Calculated properties

r²SCAN run on tetragonal NbPd6Zn (No. 123) finished: volume per atom = 14.9 Å^3/atom
r²SCAN+rVV10 run on tetragonal FeGa4Rh5 (No. 123) finished: volume per atom = 13.3 Å^3/atom
HSE06+D3 run on trigonal GeNa2O6Te (No. 163) finished: volume per atom = 11.6 Å^3/atom [expt.: volume 11.96 Å³/atom (diffraction)]
r²SCAN run on AgPd3S4 (Pm-3n) finished: volume per atom = 18.0 Å^3/atom
r²SCAN+D3 run on monoclinic BiSe4Te (No. 10) finished: volume per atom = 27.5 Å^3/atom
r²SCAN run on monoclinic Cd3O8V2 (No. 4) finished: volume per atom = 14.0 Å^3/atom
r²SCAN run on tetragonal HfNTa2 (No. 129) finished: volume per atom = 15.1 Å^3/atom
r²SCAN run on hexagonal InMo3Te3 (No. 176) finished: volume per atom = 26.2 Å^3/atom
HSEsol run on monoclinic Al15C8S8Sb (No. 5) finished: volume per atom = 15.3 Å^3/atom
r²SCAN run on rhombohedral ScSi5Sn18Zr30 (No. 166), without spin polarization finished: volume per atom = 21.5 Å^3/atom
r²SCAN run on tetragonal AlCaO4Sm (No. 107) finished: volume per atom = 11.5 Å^3/atom
r²SCAN run on zinc-blende MgO finished: volume per atom = 11.8 Å^3/atom [expt.: MgO (Fm-3m): volume 9.31 Å³/atom (296 K, diffraction)]
HSE06 run on rhombohedral BCl2KO3Zn2 (No. 155) finished: volume per atom = 21.1 Å^3/atom
r²SCAN run on monoclinic O28Ta5Y11 (No. 12) finished: volume per atom = 12.9 Å^3/atom
r²SCAN run on tetragonal C2Pa (No. 139) finished: volume per atom = 13.3 Å^3/atom
r²SCAN+rVV10 run on tetragonal Hf2SbSc (No. 82) finished: volume per atom = 22.4 Å^3/atom